First-principles data

At the r²SCAN+rVV10 level, spinel Lu2CdSe4 shows an enthalpy of formation of -1.71 eV/atom.
According to DFT-r2SCAN, CaFe2Al8Si2 (calcium iron aluminum silicide) in Cmcm, No. 63 has an enthalpy of formation of -0.23 eV/atom.
According to DFT-HSE06, Al2SiS in I-42d, No. 122 has an enthalpy of formation of -0.43 eV/atom.
At the DFT-r2SCAN level, CsVF6 (cesium hexafluorovanadate(V)) in R-3, No. 148 shows an enthalpy of formation of -3.13 eV/atom.
At the DFT-r2SCAN level, CsIn9As8Te2 in I-4m2, No. 119 shows an enthalpy of formation of -0.49 eV/atom.
According to r²SCAN+U, Co2TeO6 in P321, No. 150 has an enthalpy of formation of -1.12 eV/atom.
At the DFT-r2SCAN level, antiperovskite Sc3InN shows an enthalpy of formation of -1.27 eV/atom.
At the DFT-r2SCAN level, MgRuGa2 intermetallic in P2_1/c, No. 14 shows an enthalpy of formation of -0.37 eV/atom.
At the DFT-r2SCAN level, B8O in R3m, No. 160 shows an enthalpy of formation of -0.56 eV/atom.
At the DFT-r2SCAN level, ordered Ta0.5Nb0.5C in P6_3/mmc, No. 194 shows an enthalpy of formation of -0.69 eV/atom.
According to r²SCAN+rVV10, V2W8Mo2O35 (vanadium tungsten molybdenum oxide) in P1, No. 1 has an enthalpy of formation of -2.29 eV/atom.
According to DFT-r2SCAN, Ni3Sn-type lanthanum trialuminide has an enthalpy of formation of -0.48 eV/atom. Measurements on it find a formation enthalpy of -176 kJ/mol (powder, direct calorimetry).
At the revTPSS level, NiCd4 intermetallic in Im-3m, No. 229 shows an enthalpy of formation of 0.09 eV/atom.
At the r²SCAN+rVV10 level, La4GaTe3 (lanthanum gallium telluride) in Cmmm, No. 65 shows an enthalpy of formation of -1.56 eV/atom.
According to DFT-PBEsol, Mo4N3 (molybdenum nitride) in I4/mmm, No. 139 has an enthalpy of formation of -0.34 eV/atom.
According to DFT-HSE06, Bi2SnTeO8 in P-1 has an enthalpy of formation of -1.25 eV/atom.